Compound; Space group; System; Theory; Remark; Result; measured
ZnAlPS; R3m; -; PBEsol on HSE06 bands+SOC; doubtful; "one-third of the trace of the electron mobility tensor at room temperature 199.6 cm²/(V s); mobility of electrons within the basal plane at room temperature 202.8 cm²/(V s); electron mobility (∥ c, 300 K) 193.2 cm²/(V s); electron mobility at room temperature averaged over directions in the strained plane 198.0 cm²/(V s); μ_e at room temperature (⊥ strained plane) 202.8 cm²/(V s); Tr(μ_h)/3 at room temperature 67.19 cm²/(V s)"; -
L12 Fe3Pt; #221; -; HSE; -; softest optical mode frequency at q = 0 (negative if unstable) 134.8 1/cm; -
orthorhombic ScZnRhO4; #74; +1.5% equibiaxial strain in (100), other strain components zero; GGA-PBEsol; without LO-TO splitting; highest Γ-point phonon frequency 612 1/cm; -
tetragonal BaBe2P2; #139; -; SCAN; -; electron band mass 0.52 m_e; -
RbNa2As; R-3m; -; BEEF-vdW; without LO-TO splitting; highest Γ-point phonon frequency 170 1/cm; -
rhombohedral Pb3ZnSTe3; #160; -; GGA-PBEsol; -; E_f -0.3 eV/atom; -
rhombohedral CaAl4As4Se; #160; -; PET-OMat-S (machine-learned potential); -; average volume per atom 25 A^3/atom; -
monoclinic Cs5H3F2; #12; under biaxial strain of +2.4% in the (001) plane; LDA; -; "strain energy 3.557 meV atom⁻¹; average in-plane stress (tensile positive) 0.887 GPa"; -
chalcopyrite AgAlSe2; I-42d; -; WC; doubtful: it includes the strain energy of another functional's geometry; structural energy difference relative to the P-4m2 form -33.06 meV atom⁻¹; -
monoclinic Sn5C4Ge; #8; -; r²SCAN; -; "density 6.540 g/cm^3; mean NN distance 2.235 Å; lattice constant a 12.33 Å; unit-cell edge length b 3.705 Å; lattice constant c 9.129 Å; lattice parameter β (conventional cell) 119.6 deg"; -
cubic MnCoNiTl; #216; -; PET-OMat-S (machine-learned potential); -; average volume per atom 14 A^3/atom; -
rhombohedral CdAlSbTe; #160; -; LDA (VWN); -; calculated minimum direct band gap 0.704 eV; -
tetragonal NiZnSi; #131; -; HSE; -; average volume per atom 14 A^3/atom; -
Cd2Zn6S5Se3; P3m1; -; GGA-PBEsol; -; average volume per atom 22 A^3/atom; -
monoclinic Ag4TeSe; #4; -; PET-OMAD-S+D3(BJ) (machine-learned potential); doubtful: it relaxed to a cell whose proportions differ from the given one's by over 8%; E_f 0.0 eV/atom; -
tetragonal ScMnPt2; #139; -; GGA-PBEsol; -; "elastic stiffness constant C12 119.6 GPa; elastic stiffness constant C13 146.3 GPa; elastic stiffness constant C33 266.5 GPa; elastic stiffness constant C44 92.14 GPa; largest on-site spin moment 3.817 Bohr magnetons; polycrystalline Poisson's ratio ν (Hill average) 0.309"; -
tetragonal SrPb2Bi; #123; +1.6% equibiaxial strain in (110), other strain components zero; GGA-PBEsol; -; "average Fermi velocity 6.311 10⁵ m/s; strain energy 4.759 meV atom⁻¹; average in-plane stress (tensile positive) 1.486 GPa"; -
rhombohedral KSr2O6I; #148; +1.5% equibiaxial strain in (11-20), other strain components zero; DD-RSH-CAM; -; calculated minimum direct band gap 7.323 eV; -
monoclinic Ag2SiSe3; #14; -; SevenNet-0 (machine-learned potential); -; E_f -0.3 eV/atom; -
CaZrHf2O7; C2; +2% biaxial strain in the (001) plane, other dimensions held; revM06; -; calculated E_gap 7.6 eV; -
rhombohedral Pb3SnO6; #148; pressurized to 6 GPa; r²SCAN; -; average volume per atom 14 A^3/atom; -
tetragonal strontium disulfide; #140; -; PET-OMat-S (machine-learned potential); -; E_f -1.4 eV/atom; -
wolframite-type InVO4; P2/c; +1.5% biaxial strain in the (100) plane; r2SCAN+SOC; -; "strain energy 3.882 meV atom⁻¹; average in-plane stress (tensile positive) 3.739 GPa"; -
monoclinic CaGaH5; #4; +3% equibiaxial strain in (001), other strain components zero; HSE; -; "calculated minimum direct band gap 4.167 eV; strain energy 5.193 meV atom⁻¹; average in-plane stress (tensile positive) 2.405 GPa"; -
PtTe; R3m; -; HISS; -; average volume per atom 22 A^3/atom; PtTe (P63/mmc): volume = 19.93 Å³/atom (diffraction)
CsGaAsH; P3m1; -; RPA@r2SCAN; -; E_f -0.5 eV/atom; -
orthorhombic CsRbLi2Cl4; #38; -; PET-OMat-S (machine-learned potential); -; Θ_D (elastic) 190.4 K; -
rhombohedral Cd4HgSSe4; #160; under biaxial strain of -0.8% in the (0001) plane; LDA; -; "strain energy 0.979 meV atom⁻¹; average in-plane stress (tensile positive) -0.742 GPa"; -
trigonal Ga2NP; #156; under biaxial strain of +2.4% in the (10-10) plane; r²SCAN; doubtful; intrinsic resistivity at 300 K 38 micro-ohm cm; -
orthorhombic CsKAuBi; #40; -; r²SCAN; -; calculated E_gap 1.2 eV; -
tetragonal YRhCuSi2; #119; -; MS2; -; E_f -0.7 eV/atom; -
orthorhombic AgGaSeTe; #24; -; LDA; doubtful: the gap is so narrow that the bands may be crossed or inverted; calculated E_gap 0.1 eV; -